First-principles data

Compound, Space group, Case, Method, Remark, Result, experimental value
ordered ZnTe0.5Se0.5, P-4m2, "biaxial ε_∥ = -1%, (100) plane", PBE, -, lowest optical phonon at the zone centre (negative if imaginary) 58.16 cm⁻¹, -
cubic SrTiO3, Pm-3m, -, PBE, -, mean electron mass 0.59 m_e, "electron mass 1.5 mₑ (a cyclotron mass, at a low temperature, by quantum oscillations, on electron-doped single crystals)"
HfGe3O8, P-42m, -, optB88-vdW, -, hole mass (harmonic mean over directions) 1.681 m_e, -
ordered In0.5Al0.5N, P3m1, +3% axial strain in the [0001] direction, PBE, -, lattice constant a 3.315 Å; lattice constant c 5.665 Å; density 5.231 g/cm³; mean distance to the nearest neighbour 1.983 Å; shortest distance from In to its first shell of neighbours 2.129 Å; longest distance from In to its first shell of neighbours 2.244 Å, -
CaBaH4, P-6m2, -, PBE+D3(BJ), -, hole mass (harmonic mean over directions) 0.299 m_e, -
GeSSe, P3m1, -, PBE+D3(BJ), -, elastic constant C44 11.00 GPa, -
SnGe, R-3m, -, PBE, -, energy of formation 0.10 eV/atom, -
ZrSnSi2O8, Immm, "biaxial ε_∥ = -3%, (001) plane", HSE06@PBE, -, calculated band gap 5.08 eV, -
Sc2Se3, R-3m, -, PBE+D3(BJ), -, density 4.663 g/cm³; mean distance to the nearest neighbour 2.641 Å; lattice constant a 3.820 Å; lattice constant c 27.62 Å; mean distance from the Sc site to its 6 nearest neighbours 2.709 Å, "Sc2Se3 (Sc2S3 type, orthorhombic, Fddd): density 4.55 g/cm³ (298 K)"
Hf5NbC6, C2/m, "biaxial ε_∥ = +2.4%, (001) plane", PBE, -, "density of states within about 0.4 eV of the Fermi level 0.196 states/eV per atom; energy relative to the unstrained cell 23.40 meV/atom; mean in-plane stress, positive in tension 12.27 GPa", -
WMoSe4, -, "sheet, +2.4% uniaxial strain along a shortest lattice vector, other dimensions held", PBEsol, -, electron affinity 3.84 eV, -
La2NiGeO6, P4/mmm, -, PBEsol, -, lattice constant a 3.816 Å; lattice constant c 7.767 Å; density 7.418 g/cm³; mean distance to the nearest neighbour 2.029 Å, -
Al2PAs, R3m, -, PBE, -, mean electron mass 0.32 m_e, -
BiSbSe2Te, -, "2D sheet, uniaxial strain of +1% parallel to the shortest primitive vector", PBEsol, -, mean distance to the nearest neighbour 2.882 Å; height between the outermost atoms 7.160 Å; shortest distance from Te to its first shell of neighbours 3.129 Å; longest distance from Te to its first shell of neighbours 3.214 Å; transverse strain in the plane -0.301 %, -
ordered In0.5Ga0.5AlSe3, R3, -, MACE-MPA-0 (machine-learned potential), -, energy of formation -0.59 eV/atom, -
Zr6Os6FeGa16, Fm-3m, -, PBE, -, largest spin moment on one atom 1.390 μB, -
tetragonal BaTiO3, -, "biaxial ε_∥ = +0.8%, (100) plane", HSEsol, -, calculated smallest direct gap 3.659 eV, "unstrained BaTiO3 (tetragonal, P4mm): smallest direct gap 3.13 eV (single crystal, 298 K, from k^2 extrapolation, optical absorption edge)"
ordered Hf0.75Zr0.25O2, Amm2, -, SevenNet-l3i5 (machine-learned potential), -, volume 11.4 Å³/atom, -
KLaTi2O6, Amm2, at 2 GPa, HSEsol, -, calculated smallest direct gap 3.655 eV, -
Al3N2P, P3m1, lattice parameters set to Ga3N2P values, PBEsol, -, mean distance to the nearest neighbour 2.016 Å, -
BAs, P3m1, -, rev-vdW-DF2, without LO-TO splitting, top optical phonon 823 cm-1, "BAs (zinc blende, F-43m): highest zone-centre phonon 697.7 cm⁻¹ (single crystal, Raman spectroscopy)"
diamond-cubic Ge, Fd-3m, at 8 GPa, PBE+D3(BJ), -, shear modulus (Hill average) 53.27 GPa; Young's modulus (Hill average) 135.9 GPa; elastic constant C11 150.2 GPa; elastic constant C12 76.34 GPa; elastic constant C44 68.12 GPa, "Ge (Fd-3m) at ambient pressure: shear modulus 52 GPa (300 K), Young's modulus 130 GPa, C11 129.2 GPa (single crystal, 273 K, high purity), C12 48.26 GPa; Ge (diamond structure, Fd-3m) at ambient pressure: C44 67.1 GPa"
ordered In0.75Ga0.25Se, I-42m, "biaxial ε_∥ = +1%, (001) plane", CHGNet 0.3.0 (machine-learned potential), -, "energy relative to the unstrained cell 0.461 meV/atom; mean in-plane stress, positive in tension 0.247 GPa", -
HfSn3S7Se, Pm, -, SevenNet-0+D3(BJ) (machine-learned potential), -, energy of formation -0.80 eV/atom, -